Computed values

Crystal & Space group & System & measured & Method & Remark & Result \\
\hline
PbSi$_7$C$_8$ & P3m1, no. 156 & - & - & r2SCAN & doubtful: it includes the strain energy of another functional's geometry & E$_{form}$ 0.0 eV/atom \\
Ba$_3$Al$_2$TiO$_8$ & Cm, no. 8 & -0.5% biaxial strain in the (001) plane & - & PBEsol & - & maximum distance from O to its first-shell neighbors 2.078 Å; ε$_⊥$ (normal to the (001) plane) 0.564 % \\
Ga2Al2PAs3 & Cm & - & - & PBEsol & - & average volume per atom 22 Å³ per atom \\
HfZr2TiN4 & Cm & - & - & r2SCAN & doubtful: it includes the strain energy of another functional's geometry & E$_{form}$ -1.9 eV/atom \\
TiVO$_4$ & Pc, no. 7 & -3% biaxial strain in the (010) plane & - & PW91 & - & electronic density of states near the Fermi level (within about 0.4 eV) 0.394 states/eV per atom; largest atomic spin magnetic moment 0.875 Bohr magnetons \\
SeO2 & P43212 & - & - & PBEsol & doubtful: the cell is unstable against strain in DFT & C11 -345.2 GPa; C12 396.4 GPa; C13 14.16 GPa; C33 73.14 GPa; C44 21.74 GPa \\
GaAlNP & P$\bar{6}$m2, no. 187 & - & - & PBE & - & unit-cell parameter a 3.845 Å; lattice parameter c 4.967 Å; density ρ 3.700 g/cm3; average nearest-neighbour interatomic distance 2.220 Å \\
TiTaNb$_5$N$_7$ & I4mm, no. 107 & at 8 GPa & - & r²SCAN+rVV10 & - & average volume per atom 10 Å³ per atom \\
Ta$_2$Se$_8$I & I422, no. 97 & +0.8% biaxial strain in the (001) plane & unstrained Ta2Se8I (I422): a = 9.555, c = 12.797 Å (powder X-ray diffraction) & PBE & - & unit-cell parameter a 9.847 Å; lattice parameter c 12.96 Å; density ρ 5.923 g/cm3; average nearest-neighbour interatomic distance 2.545 Å; shortest I–X distance (X in the first shell) 3.352 Å; maximum distance from I to its first-shell neighbors 3.352 Å \\
ZrGeO4 & I-4m2 & - & - & GW (G0W0 from PBE) & - & calculated smallest direct gap 5.241 eV \\
WO$_3$ & P1, no. 1 & -1.5% biaxial strain in the (001) plane & - & PBE & - & maximum distance from W to its first-shell neighbors 2.048 Å; ε$_⊥$ (normal to the (001) plane) 2.286 % \\
Ta$_2$Nb$_3$C$_5$ & Immm, no. 71 & +1.5% uniaxial strain along [100] & - & r2SCAN & - & unit-cell parameter a 3.209 Å; cell length b 4.474 Å; lattice parameter c 15.74 Å; density ρ 10.30 g/cm3; average nearest-neighbour interatomic distance 2.235 Å; shortest Ta–X distance (X in the first shell) 2.231 Å \\
Rb4ZrSe4 & P-43m & - & - & HSE06 & - & calculated smallest direct gap 3.701 eV \\
CuAlNBr & R3m, no. 160 & - & - & MS2 & - & electronic density of states near the Fermi level (within about 0.2 eV) 0.377 states/eV per atom; average v$_F$ 3.240 10⁵ m/s \\
CoAg$_3$Cu$_2$Sn$_6$ & P$\bar{3}$m1, no. 164 & +3% uniaxial strain along [11-20] & - & PET-OMat-S (machine-learned potential) & - & average volume per atom 21 Å³ per atom \\
Fe$_2$CoCu & Pmmm, no. 47 & - & - & MACE-MPA-0 (machine-learned potential) & - & Hill-averaged shear modulus G$_H$ 39.03 GPa; modulus of elasticity (Hill average) 107.7 GPa; isotropic Poisson ratio (VRH) 0.380; polycrystalline P-wave velocity 4.924 km/s; isotropic aggregate V$_S$ 2.167 km/s; Debye temperature from elastic constants 320.9 K \\
Ni$_2$Cu$_5$ & R$\bar{3}$m, no. 166 & - & - & MEAM (force field) & without LO-TO splitting & ω$_{max}$(Γ) 253 cm^-1 \\
La3AgGeS7 & P63 & -1% biaxial strain in the (0001) plane & - & PBE & - & electron effective mass 0.96 m₀ \\
PtAgCuAl & Pmmm, no. 47 & at 9 GPa & - & PBEsol & - & electronic density of states near the Fermi level (within about 0.2 eV) 0.364 states/eV per atom \\
BiSe & P6$_3$/mmc, no. 194 & - & - & LDA & - & bulk modulus B$_0$ 64 GPa \\
TiSn$_3$Te$_8$ & P$\bar{3}$m1, no. 164 & - & - & PBE+D3(BJ) & - & E$_{form}$ -0.2 eV/atom \\
MnCo$_4$Ni$_3$ & P$\bar{4}$m2, no. 115 & +3% biaxial strain in the (100) plane, other dimensions held & - & PBEsol & - & electronic density of states near the Fermi level (within about 0.2 eV) 0.941 states/eV per atom; spin polarization ratio near the Fermi energy -50.39 %; largest atomic spin magnetic moment 3.226 Bohr magnetons; total energy per atom referenced to zero strain 25.02 meV atom⁻¹; mean biaxial stress (tension positive) 11.92 GPa \\
BiSbO4 & P-4m2 & at 8 GPa & - & TPSS & doubtful & electronic density of states near the Fermi level (within about 0.2 eV) 0.166 states/eV per atom \\
SnGeTe2 & P4/mmm & +3% biaxial strain in the (001) plane, other dimensions held & - & vdW-DF2 & - & total energy per atom referenced to zero strain 17.44 meV atom⁻¹; mean biaxial stress (tension positive) 2.526 GPa \\